DFT results

zinc metasilicate in R32, point defect Al<sub>Si</sub>, with 12.5% aluminum | PBEsol (remark: doubtful) | net spin moment of the cell: 0.186 μB | largest spin moment on one atom: 0.011 μB
Li2TaNbO6 in R3, Mo substituting for Nb, 1 in 4 | PBE | lattice constant a: 5.182 Å | lattice constant c: 13.93 Å | mean distance from the doped site to its 6 nearest neighbours: 1.981 Å | change in volume per atom: -0.472 %
TaW2Si6 in Fmmm, neutral W vacancy, 27-atom cell | PBE (remark: doubtful: the average over energy may be far from the value at the Fermi level itself, and can even change the other way) | density of states within about 0.4 eV of the Fermi level: 0.282 states/eV per atom
PdPtSi<sub>2</sub> in P2<sub>1</sub>/m, point defect Ge<sub>Si</sub> (site 1 of 2), 25% Ge-doped, at a (010) biaxial strain of -3% (ordered structure's axes) | PBE | density of states within about 0.4 eV of the Fermi level: 0.240 states/eV per atom
CoIrSi<sub>2</sub> in P2<sub>1</sub> | PBE | volume: 12.3 Å³/atom
Ti<sub>3</sub>Sr<sub>2</sub>BaO<sub>9</sub> in P-3m1, vanadium-on-Ti substitution (site 1 of 2), 1-in-9 replacement | PBE | lattice constant a: 5.598 Å | lattice constant c: 6.851 Å | mean distance from the doped site to its 6 nearest neighbours: 1.941 Å | change in volume per atom: -0.552 %
RuTiSn<sub>2</sub>Ba<sub>4</sub>O<sub>12</sub> in I4/mmm | r²SCAN | largest spin moment on one atom: 1.466 μB
Cd3SSe2 in Imm2 | r²SCAN | lattice constant a: 4.280 Å | lattice constant b: 12.85 Å | lattice constant c: 6.047 Å | density: 5.267 g/cm³ | mean distance to the nearest neighbour: 2.586 Å | shortest distance between two atoms: 2.550 Å
cubic scandium(III) nitride, point defect Hf<sub>Sc</sub>, 1-in-16 replacement | PBEsol | density of states within about 0.4 eV of the Fermi level: 0.069 states/eV per atom
Hg2GeO4 in Fddd | PBE+D3(BJ) | volume: 15.2 Å³/atom; vs experimental value: volume = 14.35 Å³/atom (diffraction)
C40 tantalum disilicide in P6<sub>4</sub>22, (0001) slab, slab thickness = 8.7 Å | r²SCAN | work function: 4.17 eV; vs experimental value: TaSi2 (P6222): work function = 4.71 eV (298 K)
HfSi<sub>3</sub>O<sub>8</sub> in C2, neutral point defect v<sub>O</sub> (site 2 of 4), supercell size: 24 atoms, reference: pure elements | MACE-MPA-0 (machine-learned potential) | formation energy: 5.77 eV